Simulation summary

r²SCAN shifted to the HSE06 gap gives Li<sub>4</sub>P<sub>2</sub>O<sub>7</sub> (P-1) a long-wavelength index of refraction of 1.53, an ε<sub>∞</sub> of 2.34, a real refractive index (589 nm) of 1.54, an optical anisotropy Δn in the long-wavelength limit of 0.016, a Δn at 589 nm of 0.016 and an Abbe number of 85.
r²SCAN shifted to the HSE06 gap gives Ag2InF5 (Cmcm) a long-wavelength index of refraction of 1.56, an ε<sub>∞</sub> of 2.43, a real refractive index (589 nm) of 1.58, an optical anisotropy Δn in the long-wavelength limit of 0.055, a Δn at 589 nm of 0.060 and an Abbe number of 32.
r²SCAN shifted to the HSE06 gap+SOC predicts that Na<sub>3</sub>Bi<sub>2</sub>ScTe<sub>6</sub> (C2/m) has a long-wavelength index of refraction of 3.46, an ε<sub>∞</sub> of 12.0, a real refractive index (589 nm) of 3.96, an optical anisotropy Δn in the long-wavelength limit of 0.588, a Δn at 589 nm of 0.718 and an optical absorption edge at 1 μm⁻¹ (direct transitions only) of 1.73 eV.
r²SCAN+rVV10 shifted to the HSE06 gap predicts that layered monoclinic GeSe<sub>2</sub> has a long-wavelength index of refraction of 2.50, an ε<sub>∞</sub> of 6.25, a real refractive index (589 nm) of 2.72, an optical anisotropy Δn in the long-wavelength limit of 0.129, a Δn at 589 nm of 0.183 and an optical absorption edge at 1 μm⁻¹ (direct transitions only) of 2.68 eV. In experiments on GeSe2 (phase not stated), the refractive index is 3.32 (at 589 nm, greatest principal value).
r²SCAN+rVV10 shifted to the HSE06 gap predicts that C<sub>3</sub>H<sub>10</sub>ClNO<sub>3</sub> (P2<sub>1</sub>2<sub>1</sub>2<sub>1</sub>) has a long-wavelength index of refraction of 1.53, an ε<sub>∞</sub> of 2.33, a real refractive index (589 nm) of 1.54, an optical anisotropy Δn in the long-wavelength limit of 0.056, a Δn at 589 nm of 0.059 and an Abbe number of 63.
r²SCAN shifted to the HSE06 gap predicts that Y<sub>2</sub>Ti<sub>2</sub>O<sub>7</sub> (C2/m) has a long-wavelength index of refraction of 1.91, an ε<sub>∞</sub> of 3.65, a real refractive index (589 nm) of 1.95, an optical anisotropy Δn in the long-wavelength limit of 0.024, a Δn at 589 nm of 0.028 and an Abbe number of 34. Experimentally, Y2Ti2O7 (Fd-3m) has a refractive index of 2.34 (quoted bulk value).
r²SCAN+rVV10 shifted to the HSE06 gap gives Eu(SH)I (P6<sub>3</sub>mc) a long-wavelength index of refraction of 1.95, an ε<sub>∞</sub> of 3.78, a real refractive index (589 nm) of 2.02, an optical anisotropy Δn in the long-wavelength limit of 0.038, a Δn at 589 nm of 0.061 and an Abbe number of 13.
r²SCAN+rVV10 shifted to the HSE06 gap gives BaCdSn<sub>2</sub>F<sub>8</sub> (P2/m) a long-wavelength index of refraction of 1.76, an ε<sub>∞</sub> of 3.11, a real refractive index (589 nm) of 1.81, an optical anisotropy Δn in the long-wavelength limit of 0.178, a Δn at 589 nm of 0.239 and an Abbe number of 20.
r²SCAN shifted to the HSE06 gap gives Rb2PO3F (Pnma) a long-wavelength index of refraction of 1.51, an ε<sub>∞</sub> of 2.28, a real refractive index (589 nm) of 1.52, an optical anisotropy Δn in the long-wavelength limit of 0.021, a Δn at 589 nm of 0.022 and an Abbe number of 82.
r²SCAN+rVV10 shifted to the HSE06 gap gives RbPbBr<sub>3</sub> (Cmcm) a long-wavelength index of refraction of 2.01, an ε<sub>∞</sub> of 4.03, a real refractive index (589 nm) of 2.09, an optical anisotropy Δn in the long-wavelength limit of 0.056, a Δn at 589 nm of 0.081 and an Abbe number of 16.
r²SCAN shifted to the HSE06 gap predicts that PbZrO<sub>3</sub> (Amm2) has a long-wavelength index of refraction of 2.29, an ε<sub>∞</sub> of 5.24, a real refractive index (589 nm) of 2.37, an optical anisotropy Δn in the long-wavelength limit of 0.045, a Δn at 589 nm of 0.051 and an Abbe number of 23. Experiment gives PbZrO3 (Pbam) a refractive index of 2.2 (at 589 nm, greatest principal value) and an electronic permittivity of 4.8.
r²SCAN+U shifted to the HSE06 gap gives YMnO<sub>3</sub> (P2<sub>1</sub>/c) a long-wavelength index of refraction of 2.06, an ε<sub>∞</sub> of 4.24, a real refractive index (589 nm) of 2.13, an optical anisotropy Δn in the long-wavelength limit of 0.178, a Δn at 589 nm of 0.241 and an Abbe number of 17. In experiments on YMnO3 (hexagonal, P63cm), the refractive index is 4 (far infrared, 15 to 50 cm-1, far-infrared transmission).
r²SCAN shifted to the HSE06 gap predicts that BiAlO<sub>3</sub> (R-3c) has a long-wavelength index of refraction of 2.44, an ε<sub>∞</sub> of 5.96, a real refractive index (589 nm) of 2.55, an optical anisotropy Δn in the long-wavelength limit of 0.025, a Δn at 589 nm of 0.045 and an Abbe number of 17.
r²SCAN shifted to the HSE06 gap predicts that Ca<sub>2</sub>LuSbO<sub>6</sub> (C2/m) has a long-wavelength index of refraction of 1.88, an ε<sub>∞</sub> of 3.53, a real refractive index (589 nm) of 1.90, an optical anisotropy Δn in the long-wavelength limit of 0.020, a Δn at 589 nm of 0.020 and an Abbe number of 47.
r²SCAN shifted to the HSE06 gap gives BaRuZnH<sub>6</sub> (P312) a long-wavelength index of refraction of 2.22, an ε<sub>∞</sub> of 4.94, a real refractive index (589 nm) of 2.36, an optical anisotropy Δn in the long-wavelength limit of 0.078, a Δn at 589 nm of 0.114 and an optical absorption edge at 1 μm⁻¹ (direct transitions only) of 2.55 eV.
r²SCAN+rVV10 shifted to the HSE06 gap predicts that BiTeAt (P3m1) has a long-wavelength index of refraction of 3.64, an ε<sub>∞</sub> of 13.2, a real refractive index (589 nm) of 5.13, an optical anisotropy Δn in the long-wavelength limit of 0.186, a Δn at 589 nm of 0.987 and an optical absorption edge at 1 μm⁻¹ (direct transitions only) of 1.54 eV.
r²SCAN shifted to the HSE06 gap predicts that Sr<sub>2</sub>SiO<sub>3</sub>Cl<sub>2</sub> (I4/m) has a long-wavelength index of refraction of 1.69, an ε<sub>∞</sub> of 2.86, a real refractive index (589 nm) of 1.71, an optical anisotropy Δn in the long-wavelength limit of 0.021, a Δn at 589 nm of 0.022 and an Abbe number of 56.
r²SCAN shifted to the HSE06 gap gives SrPaNb<sub>2</sub>O<sub>8</sub> (I-4) a long-wavelength index of refraction of 2.08, an ε<sub>∞</sub> of 4.34, a real refractive index (589 nm) of 2.18, an optical anisotropy Δn in the long-wavelength limit of 0.057, a Δn at 589 nm of 0.045 and an optical absorption edge at 1 μm⁻¹ (direct transitions only) of 2.33 eV.
r²SCAN+rVV10 shifted to the HSE06 gap predicts that CsK<sub>2</sub>PbCl<sub>5</sub> (Immm) has a long-wavelength index of refraction of 1.72, an ε<sub>∞</sub> of 2.95, a real refractive index (589 nm) of 1.76, an optical anisotropy Δn in the long-wavelength limit of 0.070, a Δn at 589 nm of 0.095 and an Abbe number of 21.
r²SCAN+rVV10 shifted to the HSE06 gap gives C<sub>6</sub>H<sub>8</sub>GdNO<sub>9</sub>S (P-1) a long-wavelength index of refraction of 1.69, an ε<sub>∞</sub> of 2.85, a real refractive index (589 nm) of 1.73, an optical anisotropy Δn in the long-wavelength limit of 0.254, a Δn at 589 nm of 0.293 and an Abbe number of 23.
r²SCAN+rVV10 shifted to the HSE06 gap predicts that K<sub>2</sub>OsBr<sub>6</sub> (C2/m) has a long-wavelength index of refraction of 2.10, an ε<sub>∞</sub> of 4.43, a real refractive index (589 nm) of 2.36, an optical anisotropy Δn in the long-wavelength limit of 0.113, a Δn at 589 nm of 0.257 and an optical absorption edge at 1 μm⁻¹ (direct transitions only) of 2.52 eV.
r²SCAN+U shifted to the HSE06 gap gives NiSbO2 (C2221) a long-wavelength index of refraction of 3.02, an ε<sub>∞</sub> of 9.15, a real refractive index (589 nm) of 2.92, an optical anisotropy Δn in the long-wavelength limit of 1.089, a Δn at 589 nm of 0.573 and an optical absorption edge at 1 μm⁻¹ (direct transitions only) of 0.84 eV.
r²SCAN+rVV10 shifted to the HSE06 gap predicts that Na2SrPbCl6 (R3) has a long-wavelength index of refraction of 1.75, an ε<sub>∞</sub> of 3.06, a real refractive index (589 nm) of 1.78, an optical anisotropy Δn in the long-wavelength limit of 0.020, a Δn at 589 nm of 0.022 and an Abbe number of 30.
r²SCAN+rVV10 shifted to the HSE06 gap gives C<sub>24</sub>H<sub>14</sub>O (P2<sub>1</sub>) a long-wavelength index of refraction of 2.11, an ε<sub>∞</sub> of 4.46, a real refractive index (589 nm) of 2.36, an optical anisotropy Δn in the long-wavelength limit of 0.278, a Δn at 589 nm of 0.323 and an optical absorption edge at 1 μm⁻¹ (direct transitions only) of 2.68 eV.